PBE predicts that LiCdB2 (#187) (m/n superlattice, m = 3, n = 3) has a calculated band gap of 0.00 eV.
r2SCAN gives Al2NP (#160) a calculated band gap of 0.00 eV.
r2SCAN+D3(BJ) predicts that Ag3Au3In2 (P-6m2) has a calculated band gap of 0.00 eV.
GW (G0W0@PBE) gives HfSnGeSiO8 (Cmm2) (1 + 1 superlattice) a calculated band gap of 4.06 eV.
PBEsol gives ordered ZrMo0.5W0.5N2 (#187) (m/n superlattice, m = 1, n = 1) a calculated band gap of 0.00 eV.
PBE gives CoCuIn (#156) a calculated band gap of 0.00 eV.
r2SCAN predicts that cubic Laves phase CaIr2 has a calculated band gap of 0.00 eV. Experimentally, CaIr2 (Fd-3m) has a band gap of 0 eV (C15, a metal, no gap).
PBE gives PdNiSiGe (#6) (m/n superlattice, m = 1, n = 1) a calculated band gap of 0.00 eV.
r2SCAN gives hexagonal La2O3 a calculated band gap of 4.24 eV. In the lab, La2O3 (P-3m1) shows a band gap of 5.5 eV (optical edge).
LAK gives HfVO4 (#65) (m/n superlattice, m = 1, n = 1) a calculated band gap of 0.46 eV.
RPBE predicts that RuFe2 (#69) has a calculated band gap of 0.00 eV.
PBE+D3(BJ) predicts that In2Ga2P2BiSb (#156) (m/n superlattice, m = 1, n = 1) has a calculated band gap of 0.00 eV.
HSE06@PBE predicts that a two-dimensional (2D) nanosheet of WSe2 (double layer, interlayer rotation 180°, Se–Se eclipsed across the interface) (remark: doubtful: the step to a band edge, which was taken from another method's bands, may not hold here) has a calculated band gap of 2.02 eV.
HSE06 predicts that ordered K2AgAs0.5P0.5 (#38) (m/n superlattice, m = 1, n = 1) has a calculated band gap of 1.64 eV.
BLYP predicts that Mn2Al2SiGe (P4mm) (1 + 1 superlattice) has a calculated band gap of 0.00 eV.
LDA predicts that a two-dimensional (2D) nanosheet of PtTe (parallel bilayer, Te-on-Te stacking) has a calculated band gap of 0.00 eV.
PBE+D3(BJ) gives ordered CsNaTe0.5S0.5 (#99) (m/n superlattice, m = 1, n = 1) a calculated band gap of 2.20 eV.
r2SCAN predicts that Be2YNbSiGe (#156) (m/n superlattice, m = 1, n = 1) has a calculated band gap of 0.00 eV.
HSE06@PBE predicts that a two-dimensional (2D) nanosheet of ordered In0.5Ga0.5S0.5Se0.5 (parallel bilayer, Se-on-S stacking) has a calculated band gap of 1.96 eV.
LDA predicts that a sheet of MoSTe (two layers, parallel, Te over a hollow) has a calculated band gap of 0.00 eV.
HSE06@PBE gives BaSrZnMoO6 (R-3m) (2 + 2 superlattice) a calculated band gap of 4.03 eV.
PBE gives ordered Ba0.5Sr0.5Mo0.5W0.5O3 (#99) (m/n superlattice, m = 1, n = 1) a calculated band gap of 0.00 eV.
mBJ gives HfSnO4 (#14) a calculated band gap of 4.24 eV.
HSEsol gives CsInCl3 (#225) a calculated band gap of 2.26 eV. Experiment gives CsInCl3 (charge-ordered distorted double perovskite, I4/m) an optical gap of 3.0 eV (300 K, optical absorbance).